First-principles data

GW (G0W0 from PBE) run on M'-yttrium tantalate (P2/c, monoclinic), Pc starting geometry finished: calculated smallest direct gap = 6.171 eV [expt.: YTaO4 (C2/c): band gap = 5.0 eV (transmittance)]
PBE+rVV10L run on hexagonal MoSSe (P6̄m2, hexagonal) finished: calculated smallest direct gap = 0.908 eV
HSE06@PBE run on CdZnSeTe (R3m), +1% uniaxial strain along [1-100] finished: calculated smallest direct gap = 1.492 eV
GW (G0W0 from PBE) run on CuAu-ordered Ga₂AsP (P4̄m2, tetragonal) finished: calculated smallest direct gap = 1.929 eV [expt.: GaP0.5As0.5 (alloy, F-43m): smallest direct gap = 2.04 eV (polycrystal, 1e+17 carriers per cm³, 300 K, electroreflectance)]
DFT-PBEsol run on monoclinic TaVO₅ (Pm, monoclinic), lattice parameters set to TaNbO₅ values finished: calculated smallest direct gap = 0.961 eV
GW (G0W0 from PBE) run on GeSi3 (R3m) finished: calculated smallest direct gap = 1.795 eV
DFT-PBE run on ε-silver vanadium oxide (C2/m, monoclinic), ε_[001] = +1.5%, uniaxial finished: calculated smallest direct gap = 0.921 eV
DFT (LDA) run on YAlB2N4 (Pm) finished: calculated smallest direct gap = 1.083 eV
PBEsol+D3 run on griceite (lithium fluoride), ε_[001] = -0.5%, uniaxial finished: calculated smallest direct gap = 9.258 eV [expt.: unstrained LiF (Fm-3m): band gap = 13.6 eV (direct, at zone centre)]
DFT (r2SCAN) run on In2AlAs2Sb (Imm2), on the lattice of In2AlP2Sb finished: calculated smallest direct gap = 0.771 eV
DFT (LDA) run on alpha-cesium chloride (Pm3̄m, cubic) finished: calculated smallest direct gap = 5.221 eV [expt.: band gap = 8.3 eV]
HSE06@PBE run on monoclinic Pb₂P₂S₇ (C2, monoclinic), ε_[001] = -1%, uniaxial finished: calculated smallest direct gap = 2.745 eV
DFT (r2SCAN) run on orthorhombic InB₃N₄ (Imm2, orthorhombic) finished: calculated smallest direct gap = 0.710 eV
HSE06@PBE run on trigonal W₂SeTe₃ (P3m1, trigonal), at 1.5 GPa finished: calculated smallest direct gap = 1.451 eV
BLYP run on SrScCuS3 (Cmcm), on the lattice of SrLuCuS3 finished: calculated smallest direct gap = 1.235 eV
HSE06@PBE run on 3R-MoS2 (R3m), at 6 GPa finished: calculated smallest direct gap = 2.342 eV